First-principles data

Compound	Symmetry	Theory	Remark	E_f [eV/atom]	experiment
Pb3ZrTi2O9	P4mm	MACE-MPA-0 (machine-learned potential)	doubtful: it includes the strain energy of another functional's geometry	-2.5	-
NbSnS4	P-6m2	LDA	-	-0.9	-
LiNiO2 (lithium nickel oxide)	P4/mmm	vdW-DF	-	-1.3	LiNiO2 (R-3m): formation enthalpy -593.2 kJ/mol (powder, 298 K, high-temperature oxide melt drop solution calorimetry)
ZrSeTe	R3m	GGA-PBEsol	doubtful: it includes the strain energy of another functional's geometry	-1.0	-
Mg2HgSe2S	Cmc21	MS2	doubtful: it includes the strain energy of another functional's geometry	-1.0	-
LuGaO3	Cm	SevenNet-0 (machine-learned potential)	-	-2.6	-
Pd3P	I-4	PET-OMat-S (machine-learned potential)	-	-0.5	-
Nb3Cr8Al	R3m	GGA-PBE	-	-0.1	-
Rb2Cs2Se3S3	Cm	PBE+D3(BJ)	-	-0.9	-
cubic vanadium nitride	-	GGA-PBEsol	doubtful: it includes the strain energy of another functional's geometry	-1.2	formation enthalpy -218 kJ/mol (face centred cubic)
GeTiO3	R-3	GGA-PBEsol	-	-2.4	-
LaScO3 (lanthanum scandate)	P3m1	GGA-PBE	doubtful: it includes the strain energy of another functional's geometry	-3.4	-